Calculated properties

CuBr (copper(I) bromide) [R3m] was studied in rev-vdW-DF2, where its ΔHf equals -0.19 eV per atom. Experiment gives CuBr (sphalerite, F-43m) a formation enthalpy of -104.6 kJ/mol, or -0.5421 eV/atom. Within DFT (r2SCAN), perovskite YGaO3 [Pnma] (no spin) is found to have a ΔHf of -3.00 eV per atom. AlReSi [I4mm] (NM calculation) was studied in DFT (r2SCAN), where its shear modulus equals 183 GPa and its Young's modulus (Y) equals 432 GPa. Within r²SCAN+rVV10, LuOI [Pmmn] is found to have a compression modulus of 34 GPa. Cr2Ti [I4/mmm] was studied in DFT (r2SCAN), where its cell volume per atom equals 14.2 Å3/atom. In the lab, Cr2Ti (P63/mmc) shows a volume of 14.05 Å³/atom (diffraction). Within r²SCAN+rVV10, RuFeF6 [P321] is found to have a cell volume per atom of 11.8 Å3/atom. Within DFT (r2SCAN), Hg3MnSe4 [P-43m] is found to have a mass density of 7.11 g cm⁻³, an E_hull (compound itself excluded from the hull) of 13 meV/atom and a cohesive energy per atom of 2.26 eV per atom. Within hybrid DFT (HSE06), CrFe3O6 [C2] is found to have a HSE06 band gap of 2.38 eV. Within DFT (r2SCAN), calcite-type vanadium borate is found to have a ΔHf of -2.64 eV per atom. beta-pentalithium aluminate was studied in DFT (PBE), where its total magnetic moment per atom equals 0.00 Bohr magnetons per atom. SrCoTe2O6 [P21/c] was studied in r²SCAN+U, where its cell volume per atom equals 14.7 Å3/atom. CdNi2Mn [Fm-3m] was studied in DFT (r2SCAN), where its total magnetic moment per atom equals 1.27 Bohr magnetons per atom. Within r²SCAN+D3, Zr3LiI6 [P-1] is found to have a ΔHf of -1.01 eV per atom. Ca2SrN2 [C2/m] was studied in DFT (r2SCAN), where its cell volume per atom equals 18.8 Å3/atom. Within DFT (r2SCAN), InRbS2 [I-4m2] is found to have a mass density of 3.98 g cm⁻³, an E_hull (compound itself excluded from the hull) of 47 meV/atom and a cohesive energy per atom of 3.39 eV per atom. Within PBE force theorem, mean field, MnAlSi [P4/nmm] (transition: Curie) is found to have a mean-field Curie temperature from the magnetic force theorem of 708 K.